Computed values

PBEsol predicts that a (112̄0) slab of Sn₂Pb₃SSe₄ in R3m (6.4 Å film) has a VBM depth below vacuum of 4.34 eV.

r²SCAN predicts that a (112̄0) slab of ordered AlP₀.₅As₀.₅ in R3m (9.9 Å film) has a VBM depth below vacuum of 5.76 eV.

r2SCAN+rVV10 gives an ultrathin sheet of VCl₃ in R3̄ (2 layers) a VBM depth below vacuum of 6.55 eV.

HSE06@PBE gives an ultrathin sheet of SnGeBi₄Te₈ in C2/m (2 layers) a VBM depth below vacuum of 5.03 eV.

HSE06@PBE predicts that a (001) slab of monoclinic HfO₂ in P2₁/c (10.5 Å film) has a VBM depth below vacuum of 8.45 eV.

r2SCAN+D3(BJ)-ATM gives the (11-20) surface of Sc3AlN4 in R-3m (6.2 Å film) a VBM depth below vacuum of 3.80 eV.

HSE06@PBE gives a (110) slab of AlSb (11.0 Å film) a VBM depth below vacuum of 5.16 eV. In the lab, the (110) surface of AlSb (F-43m) shows an ionisation energy of 5.22 eV ((110) face).

r2SCAN+rVV10 predicts that an ultrathin sheet of CdCaI₄ in P2/m (3 layers) has a VBM depth below vacuum of 6.81 eV.

RPBE gives an ultrathin sheet of BiTeI (under +0.75% of biaxial strain in its plane) (remark: doubtful) a VBM depth below vacuum of 5.61 eV.

HSE06 predicts that the (110) surface of monoclinic NaOH in P21/m (9.4 Å film) has a VBM depth below vacuum of 5.51 eV.

PBE+D3(BJ) predicts that an ultrathin sheet of 2H-SnS₂ in P3̄m1 (2 layers) has a VBM depth below vacuum of 6.73 eV. In the lab, SnS2 (P-3m1) shows an ionisation energy of 6.44 eV (single crystal, 300 K, slight surface contamination, possible band bending, XPS).

PBEsol predicts that a (110) slab of zincblende CuCl (7.5 Å film) has a VBM depth below vacuum of 5.28 eV.

r²SCAN gives an ultrathin sheet of MoSe₂ a VBM depth below vacuum of 5.57 eV.

PBE gives an ultrathin sheet of InTe a VBM depth below vacuum of 5.43 eV.

revTPSS predicts that a (110) slab of SnMgP₂ in I4̄2d (6.3 Å film) has a VBM depth below vacuum of 5.39 eV.

revPBE+D3 predicts that a (010) slab of ordered Ge₀.₅Si₀.₅O₂ in P2₁/c (4.4 Å film) has a VBM depth below vacuum of 8.33 eV.